Na5Co2S5 (I4mm): theory against experiment

### Volume
| source | value | notes |
|---|---|---|
| r²SCAN | 20.66 Å³/atom | calculated |
| experiment | 21.71 Å³/atom | diffraction |